First-principles data

1. GaAs (gallium arsenide) [P4₂/mnm]: r2SCAN volume 24.0 Å³/atom; vs observed: GaAs (F-43m): volume 22.59 Å³/atom (diffraction)
2. In3PO7 [R3m]: TASK mean electron mass 0.36 m_e
3. ordered FeTaTe₀.₅Se₂.₅ [Pm]: rVV10 (remark: not the ground state) energy of mixing from FeTaTe3 and FeTaSe3 in the P21/m structure 10.42 meV/atom, Poisson's ratio (Hill average) 0.258
4. LiLu₂RuO₆ (lithium lutetium ruthenium oxide) [P2₁/c], under uniaxial strain of -2.4% in the [010] direction: PBEsol (remark: without LO-TO splitting) top optical phonon 680 cm-1
5. Zr-Rh-Pt compound ZrRhPt [P6₃/mmc]: HSE12s (remark: without LO-TO splitting) top optical phonon 190 cm-1
6. Zr-Zn compound Zr₂Zn [P6₃/mmc]: PBEsol volume 19.3 Å³/atom
7. LaTaC2 [R-3m]: PET-OMat-S (machine-learned potential) shear modulus (Hill average) 110.7 GPa, Young's modulus (Hill average) 274.6 GPa, elastic constant C11 295.5 GPa, elastic constant C12 88.33 GPa, elastic constant C13 115.1 GPa, elastic constant C33 378.3 GPa
8. ordered Zn₀.₅Hg₀.₅S [Pmn2₁], under biaxial strain of -1.5% in the (001) plane: HSE06 computed smallest direct gap 1.497 eV